cubic Ag₂MoO₄ by HSEsol (remark: without LO-TO splitting) -> ω_max(Γ) 921 cm-1; vs observed: highest zone-centre phonon = 873 cm⁻¹ (powder, micro-Raman)
K₂CrO₄ (Pnma) by PBE0 (remark: without LO-TO splitting) -> ω_max(Γ) 994 cm-1
scheelite-type CaMoO4 (I41/a) by r²SCAN (remark: without LO-TO splitting) -> ω_max(Γ) 895 cm-1; vs observed: highest zone-centre phonon = 877 cm⁻¹ (Raman spectroscopy)
312 MAX phase Ti₃GeC₂ by PBE0 (remark: without LO-TO splitting) -> ω_max(Γ) 706 cm-1; vs observed: highest zone-centre phonon = 664 cm⁻¹ (highest Raman-active mode, A1g, Raman spectroscopy)
scheelite LiYF₄ by rev-vdW-DF2 (remark: without LO-TO splitting) -> ω_max(Γ) 466 cm-1; vs observed: highest zone-centre phonon = 447 cm⁻¹ (Raman)
rock-salt CrN by optB88-vdW (remark: without LO-TO splitting) -> ω_max(Γ) 537 cm-1; vs observed: CrN (Fm-3m): highest zone-centre phonon = 403 cm⁻¹ (film, 300 K, far-infrared ellipsometry)
galena (PbS) (Fm-3m) by HSE06+D3 (remark: without LO-TO splitting) -> ω_max(Γ) 78 cm-1; vs observed: highest zone-centre phonon = 65 cm⁻¹ (at 300 K)
brucite (Mg(OH)₂) by MS2 (remark: without LO-TO splitting) -> ω_max(Γ) 3774 cm-1; vs observed: highest zone-centre phonon = 3698 cm⁻¹ (brucite, A2u O-H stretching mode, IR-active)
scheelite-type SrMoO₄ by PBEsol, harmonic, on the crystal relaxed again in that (remark: without LO-TO splitting) -> ω_max(Γ) 887 cm-1; vs observed: highest zone-centre phonon = 888 cm⁻¹ (spontaneous Raman)
Ba₂CuTeO₆ (C2/m) by r2SCAN, harmonic (remark: without LO-TO splitting) -> ω_max(Γ) 696 cm-1
Nb₂CAs MAX phase (P6₃/mmc) by BEEF-vdW (remark: without LO-TO splitting) -> ω_max(Γ) 597 cm-1
NaI (Fm-3m) by PET-MAD, harmonic, on a structure that the potential relaxed and DFT didn't (remark: without LO-TO splitting) -> ω_max(Γ) 116 cm-1; vs observed: NaI (Fm-3m): highest zone-centre phonon = 115 cm⁻¹ (film, far-infrared transmission)
BiMnO3 (C2/c) by r2SCAN+U (remark: without LO-TO splitting) -> ω_max(Γ) 588 cm-1; vs observed: highest zone-centre phonon = 635 cm⁻¹ (monoclinic distorted perovskite, single crystal, 300 K, Raman)
fluorite CdF₂ by optB88-vdW (remark: without LO-TO splitting) -> ω_max(Γ) 301 cm-1; vs observed: highest zone-centre phonon = 315 cm⁻¹ (300 K, Raman scattering)
Mg₃Al₂Si₃O₁₂ (Ia-3d) by PET-OMAD, harmonic, on a structure that the potential relaxed and DFT didn't (remark: without LO-TO splitting) -> ω_max(Γ) 1030 cm-1
Ti2InC (P63/mmc) by PBE0 (remark: without LO-TO splitting) -> ω_max(Γ) 656 cm-1
Cu₂ZnSnSe₄ (I-42m) by rev-vdW-DF2 (remark: without LO-TO splitting) -> ω_max(Γ) 217 cm-1; vs observed: Cu2ZnSnSe4 (I-4): highest zone-centre phonon = 236 cm⁻¹ (powder, Raman)
α-KHF₂ (I4/mcm) by GGA-PBEsol (remark: without LO-TO splitting) -> ω_max(Γ) 1572 cm-1; vs observed: highest zone-centre phonon = 1450 cm⁻¹ (infrared absorption between 90 and 293 K)
zinc-blende CuCl (F-43m) by AM05 (remark: without LO-TO splitting) -> ω_max(Γ) 154 cm-1; vs observed: highest zone-centre phonon = 173 cm⁻¹ (single crystal, 80 K, Raman)
rock-salt EuSe by vdW-DF2 (remark: without LO-TO splitting) -> ω_max(Γ) 118 cm-1; vs observed: zone-centre TO phonon = 130 cm⁻¹ (cubic, 4.2 K, Raman scattering)
niningerite (MgS) by GGA-PBE (remark: without LO-TO splitting) -> ω_max(Γ) 223 cm-1; vs observed: highest zone-centre phonon = 240 cm⁻¹ (infrared spectroscopy)
tetragonal KCuF₃ (I4/mcm) by vdW-DF2 (remark: without LO-TO splitting) -> ω_max(Γ) 440 cm-1
tetragonal Na₃SbS₄ by B3LYP (remark: without LO-TO splitting) -> ω_max(Γ) 382 cm-1
β-Cs₂SO₄ by PBE0 (remark: without LO-TO splitting) -> ω_max(Γ) 1163 cm-1